Calculated properties

In the lab, WPbO4 (I41/a) shows an optical gap of 4.3 eV (exciton peak from polarized reflectivity).
Q: What does G0W0 from r2SCAN give for scheelite-type WPbO$_{4}$ in No. 88 (start: r²SCAN)?
A: The least direct gap by G0W0 from r2SCAN is 5.18 eV and the excess of the least direct gap over the band gap by G0W0 from r2SCAN is 0.09 eV.

Task: estimate the r2SCANh result for CdHfO3 in I4/mcm.
Answer: energy of formation -2.67 eV/atom

As measured, VO (Fm-3m) has a volume of 8.74 Å³/atom (diffraction).
Q: What does r2SCAN+U give for vanadium oxide (VO) in No. 57?
A: The volume is 10.0 Å³/atom.

Task: estimate the r2SCAN+rVV10 result for Cs5V2As4 in I222.
Answer: energy of formation -0.59 eV/atom

Q: What does HSE06 hybrid DFT give for KSiBO$_{4}$ in No. 82?
A: The computed least direct gap is 7.19 eV.

Task: estimate the DFT (PBE) result for Sc2Hf5O13 in P1.
Answer: volume 11.6 Å³/atom

Task: estimate the r2SCAN meta-GGA result for europium iridium boride (EuIr$_{4}$B$_{4}$) in No. 86.
Answer: shear modulus 80 GPa and Young's modulus 215 GPa

Task: estimate the r2SCAN+U result for FeKOF$_{2}$ in No. 74.
Answer: net moment 0.00 μB/atom

Task: estimate the vdW-DF-cx result for AgGeBr$_{3}$ in No. 161.
Answer: volume 27.2 Å³/atom

Q: What does r2SCAN meta-GGA give for CsCl-type AgGd in No. 221?
A: The energy of formation is -0.27 eV/atom.

Task: estimate the DFT (PBEsol) result for samarium mercury silicide (Sm$_{7}$Hg$_{6}$Si$_{2}$) in No. 10.
Answer: energy to lift an f electron into the empty bands, in the Hubbard-I limit 5.4 eV

Q: What does r2SCAN+D4 give for PBr$_{4}$ in No. 166?
A: The density is 3.09 g/cm³ and the energy above competing phases is 79 meV/atom.

Q: What does r2SCAN meta-GGA give for Mg$_{2}$BN$_{5}$ in No. 166?
A: The energy of formation is -0.61 eV/atom.

As measured, MnO (manganosite, Fm-3m) has a formation enthalpy of -92 kcal/mol (298 K).
Task: estimate the r2SCAN+U result for manganese oxide (MnO) in No. 176.
Answer: energy of formation -1.87 eV/atom

Experiment gives MnTe (P63/mmc) a formation enthalpy of -109 kJ/mol (at 298 K, from electromotive forces at 300–450 K).
Q: What does r2SCAN meta-GGA give for manganese telluride (MnTe) in No. 8?
A: The energy of formation is -0.50 eV/atom.

As measured, PbGeO3 (P2/c) has a volume of 15.95 Å³/atom (diffraction).
Q: What does a learned potential, on a structure that the potential relaxed and DFT didn't give for PbGeO$_{3}$ in No. 148?
A: The volume by a learned potential, on a structure that it relaxed and DFT didn't is 15.03 Å³ per atom, the formation energy by a learned potential, on a structure that it relaxed and DFT didn't is -1.688 eV per atom and the energy above rivals by a learned potential, on a structure that it relaxed and DFT didn't is -17 meV per atom.

Task: estimate the DD-r2SCANH with spin-orbit coupling result for ZnNa$_{2}$SiO$_{4}$ in No. 7.
Answer: computed band gap 7.37 eV

Q: What does DFT (PBE) give for SnTe$_{2}$S$_{6}$ in No. 162?
A: The net moment is 0.00 μB/atom.

Q: What does HSE06 hybrid DFT give for TlCuTiSe3 in Cmcm?
A: The density is 6.75 g/cm³.

When KLuS2 (R-3m) is measured, the volume is 24.61 Å³/atom (301 K, diffraction).
Task: estimate the HSE06 hybrid DFT result for potassium lutetium sulfide (KLuS$_{2}$) in No. 166.
Answer: volume 25.0 Å³/atom

Q: What does an optimally tuned hybrid (PBE-based) give for F₆HgPt in R3̄?
A: The tuned share of exact exchange at short range is 36.3 % and the spread of the Wannier function that it's tuned on is 3.36 Å².

Task: estimate the r2SCAN+rVV10 result for thallium tantalum nitride (TlTaN$_{2}$) in No. 122.
Answer: net moment 0.00 μB/atom

Q: What does r2SCAN+rVV10 give for nickel telluride (Ni$_{3}$Te) in No. 139?
A: The volume is 15.7 Å³/atom.

Task: estimate the r2SCAN meta-GGA result for cobalt nickel silicide (CoNi$_{3}$Si$_{2}$) in No. 164.
Answer: net moment 0.00 μB/atom

Task: estimate the a study of an altermagnet's splitting in HSE06 (with r2SCAN+U's k-mesh correction) result for Ni2VO4F in I41/amd.
Answer: mean altermagnetic splitting in HSE06 0.072 eV

Q: What does r2SCAN meta-GGA give for YTiSi in P4/nmm?
A: The density is 4.41 g/cm³, the energy above competing phases is -35 meV/atom and the cohesive energy is 5.23 eV/atom.

Task: estimate the r2SCAN meta-GGA result for rubidium copper oxide (Rb$_{4}$CuO$_{4}$) in No. 8.
Answer: net moment 0.11 μB/atom

Task: estimate the r2SCAN meta-GGA result for potassium nickel oxide (KNiO$_{2}$) in No. 122.
Answer: net moment 0.25 μB/atom

Q: What does HSE06, with the vacuum from r2SCAN give for the (001) surface of Mg2HgF6 in C2/m?
A: The ionisation energy by HSE06 is 9.38 eV and the electron affinity by HSE06 is 4.73 eV.

Q: What does r2SCAN+rVV10 give for VTl$_{3}$Se$_{2}$S$_{2}$ in No. 42?
A: The density is 6.65 g/cm³, the energy above competing phases is -1 meV/atom and the cohesive energy is 3.62 eV/atom.

Task: estimate the r2SCAN meta-GGA result for MgI$_{2}$O$_{7}$ in No. 1.
Answer: net moment 0.00 μB/atom

In the lab, AgReO4 (I41/a) shows a formation enthalpy of -736.4 kJ/mol.
Q: What does r2SCANh give for silver rhenium oxide (AgReO$_{4}$) in No. 88?
A: The energy of formation is -1.38 eV/atom.